Simulation summary

We ran PBEsol on R8 Si in R-3 and found that its a-axis lattice constant is 9.380 Å, its length of lattice vector c is 5.610 Å, its mass per unit volume is 2.618 g/cm^3, its average nearest-neighbour interatomic distance is 2.362 Å and its shortest distance between non-H atoms is 2.362 Å. As measured, Si (diamond, Fd-3m) has a density of 2.32 g/cm³ (295 K).

When CoNiSi2 in P21 is calculated with PBEsol, the a-axis lattice constant is 4.413 Å, the b-axis length is 4.420 Å, the length of lattice vector c is 4.423 Å, the mass per unit volume is 6.689 g/cm^3, the average nearest-neighbour interatomic distance is 2.318 Å and the β (conventional cell) is 90.24 °.

When MnFePtNi in P4mm is calculated with LDA, the a-axis lattice constant is 2.609 Å and the length of lattice vector c is 6.968 Å.

When ordered GaTe0.5Se0.5 in P-6m2 is calculated with PBE+D3(BJ), the a-axis lattice constant is 3.938 Å, the length of lattice vector c is 16.13 Å, the mass per unit volume is 5.306 g/cm^3, the average nearest-neighbour interatomic distance is 2.512 Å and the average distance from Te to its 3 nearest neighbors is 2.640 Å.

When Hg-site Ag (AgHg) in HgBa2CuO4 in P4/mmm (on 1 of 4 sublattice sites) is calculated with LDA, the a-axis lattice constant is 3.766 Å, the length of lattice vector c is 9.355 Å, the ⟨d⟩ from the doped site to its 2 NNs is 1.992 Å and the relative change in volume per atom is -2.546 %.

We ran r2SCAN on Sr2PdO3 in Immm and found that its a-axis lattice constant is 3.540 Å, its b-axis length is 4.005 Å and its length of lattice vector c is 12.82 Å. When Sr2PdO3 (Immm) is measured, a = 3.978, b = 3.531, c = 12.824 Å (orthorhombic Sr2CuO3 type, 295 K, powder XRD, on the paper's own axes).

We ran PBEsol on Ga-site Si (SiGa) (next to 3 As and 1 Sb) in ordered GaAs0.5Sb0.5 in R3m (25% Si-doped) and found that its a-axis lattice constant is 4.230 Å, its length of lattice vector c is 39.42 Å, its ⟨d⟩ from the doped site to its 4 NNs is 2.510 Å and its relative change in volume per atom is -0.599 %.

When BaPd2SbBi in Pmm2 is calculated with PBE, the a-axis lattice constant is 4.868 Å, the b-axis length is 4.878 Å and the length of lattice vector c is 10.97 Å.

We ran r2SCAN on Hf2Ta2NbC5 in Cm and found that its a-axis lattice constant is 5.554 Å, its b-axis length is 3.207 Å and its length of lattice vector c is 13.21 Å.

We ran PBEsol on TiSnO4 in Cmmm and found that its a-axis lattice constant is 6.633 Å, its b-axis length is 6.653 Å, its length of lattice vector c is 3.071 Å, its mass per unit volume is 5.651 g/cm^3, its average nearest-neighbour interatomic distance is 1.980 Å and its average distance from Sn to its 6 nearest neighbors is 2.061 Å.

We ran PBEsol on Ga-site Fe (FeGa) in GaAs (gallium monoarsenide) in P3m1 (on 1 of 18 sublattice sites) and found that its a-axis lattice constant is 4.002 Å, its length of lattice vector c is 6.595 Å, its ⟨d⟩ from the doped site to its 4 NNs is 2.368 Å and its relative change in volume per atom is -0.566 %.

We ran PBEsol on a (0001) slab of CO2 (carbon dioxide) (thickness ≈ 8 Å) and found that its a-axis lattice constant is 4.022 Å, its b-axis length is 6.967 Å, its average nearest-neighbour interatomic distance is 1.334 Å and its thickness between the outermost atoms is 7.618 Å.

When Se-site Br (BrSe) in In3Ga2Te3Se2 in C2/m (16.7% Br-doped) is calculated with PBE, the a-axis lattice constant is 13.52 Å, the b-axis length is 6.049 Å, the length of lattice vector c is 9.551 Å, the ⟨d⟩ from the doped site to its 6 NNs is 3.186 Å and the relative change in volume per atom is 2.261 %.

When In4Te2SeS in P3m1 is calculated with PBE+D3(BJ), the a-axis lattice constant is 4.153 Å and the length of lattice vector c is 16.92 Å.

We ran PBE on As substituting for Si in VCoSi in F-43m (1 in 8) and found that its a-axis lattice constant is 5.440 Å, its ⟨d⟩ from the doped site to its 4 NNs is 2.369 Å and its relative change in volume per atom is 0.622 %.

When N-site S (SN) in hexagonal gallium mononitride (on 1 of 18 sublattice sites) is calculated with PBEsol, the a-axis lattice constant is 3.223 Å, the length of lattice vector c is 5.270 Å, the ⟨d⟩ from the doped site to its 4 NNs is 2.276 Å and the relative change in volume per atom is 4.351 %.